Simulation summary

We ran HSEsol on geikielite (magnesium titanate) [R-3, #148] and found that its computed energy band gap is 5.29 eV. When it is measured, the band gap is 3.7 eV (298 K).
When 4H-silicon carbide [P63mc, #186] (-1.6% (0001) biaxial strain) is calculated with DFT-PBE, the computed energy band gap is 2.09 eV. As measured, unstrained SiC (4H polytype, P63mc) has a band gap of 3.26 eV.
When Sr2H2ClBr [P4mm, #99] (shear strain of +2.25% between the [110] and [001] directions) is calculated with DFT-r2SCAN, the computed energy band gap is 4.37 eV.
When La3Ni2B2N3 [I4/mmm, #139] (+1.2% (001) biaxial strain) is calculated with DFT-PBEsol, the computed energy band gap is 0.00 eV. In experiments on unstrained La3Ni2B2N3 (I4/mmm), the band gap is 0 eV (a metal, no gap).
When Mo7CrN8 [Cm] (-0.5% biaxial strain in the (001) plane) is calculated with DFT-r2SCAN, the computed energy band gap is 0.00 eV.
When BiGaO3 (bismuth gallium oxide) [R-3, #148] is calculated with HSE06@PBE, the computed energy band gap is 4.12 eV.
When BaSrHfZrO6 [F-43m, #216] is calculated with DFT-PBEsol, the computed energy band gap is 3.42 eV.
We ran HSE06@PBE on Ba2ZnSb2 (barium zinc antimonide) [Ibam, #72] and found that its computed energy band gap is 0.76 eV.
We ran SCAN on Mn3Co3Ni4 [P4mm] and found that its computed energy band gap is 0.00 eV.
We ran WC on Na2PO8Br [P3] (on the lattice of Na2PO8Cl) (remark: doubtful: it relaxed to a cell whose proportions differ from the given one's by over 8%) and found that its computed energy band gap is 0.00 eV.
We ran HSEsol on bismuth sulfide [R-3m, #166] and found that its computed energy band gap is 0.99 eV. Experimentally, Bi2S3 (Pnma) has a band gap of 1.3 eV (direct).
We ran HSE06@PBE on ordered AlP0.25As0.75 [Pmm2, #25] and found that its computed energy band gap is 1.97 eV.
We ran DFT-PBE on MoCrO4 (molybdenum chromium oxide) [Cmm2, #35] (under uniaxial strain of +2% in the [100] direction) and found that its computed energy band gap is 0.00 eV.
When SnSi2C3 [P63mc, #186] is calculated with HSE06@PBE, the computed energy band gap is 1.89 eV.
We ran GW (G0W0 from PBEsol) on LiC [Immm] (-2.25% biaxial strain in the (100) plane, other dimensions held) and found that its computed energy band gap is 5.35 eV.
When ScCu2InO4 (scandium copper indium oxide) [C2/m, #12] is calculated with LDA+U, the computed energy band gap is 1.57 eV.
When HfSeTe [P-6m2, #187] is calculated with PBE+D3(BJ), the computed energy band gap is 0.00 eV.
When a sheet of InCl is calculated with HSE06@PBE, the computed energy band gap is 3.43 eV.
When CoCu [P4/nmm] is calculated with DFT-PBEsol, the computed energy band gap is 0.00 eV.
When ordered Na0.5Li0.5S [P-6m2, #187] is calculated with PW91, the computed energy band gap is 1.12 eV.
We ran WC on Ba2PCl [R-3m, #166] (under uniaxial strain of +1.6% in the [11-20] direction, other dimensions fixed) and found that its computed energy band gap is 1.07 eV.
When ordered Sc0.5Ga0.5N [Pna21, #33] is calculated with DFT (LDA), the computed energy band gap is 3.14 eV.
We ran DFT-PBE on cesium selenide [P63/mmc, #194] (0.5 GPa) and found that its computed energy band gap is 1.94 eV.
When Al3P2As [P3m1] is calculated with HSEsol, the computed energy band gap is 1.95 eV.
When strontium zirconate [I4/mcm, #140] (same cell size and shape as SrTiO3) is calculated with DFT-HSE06, the computed energy band gap is 5.71 eV.
When Cd2Sn2S3Te [Pmmm, #47] is calculated with WC, the computed energy band gap is 0.00 eV.
We ran PW91 on PtNiAgCu5 intermetallic [Pmm2, #25] (under uniaxial strain of +1.5% in the [001] direction) and found that its computed energy band gap is 0.00 eV.
When Ni3SO6 [R3, #146] is calculated with PBE0, the computed energy band gap is 4.15 eV.
When Ba3O2Se [I4/mmm, #139] is calculated with HSE06@PBE, the computed energy band gap is 2.69 eV.
We ran rVV10 on titanium(III) oxychloride [Pmmn, #59] (-1.5% (001) biaxial strain) and found that its computed energy band gap is 0.00 eV. Experiment gives unstrained TiOCl (orthorhombic FeOCl type, Pmmn) a band gap of 2.0 eV (optical spectroscopy).
We ran DFT-PBEsol on AlBSb2 [R3m, #160] (+2.25% (0001) biaxial strain, out-of-plane dimension fixed) and found that its computed energy band gap is 0.00 eV.
When Cd4SSeTe2 [Pm] (at 2 GPa) is calculated with r2SCAN+D3(BJ), the computed energy band gap is 0.57 eV.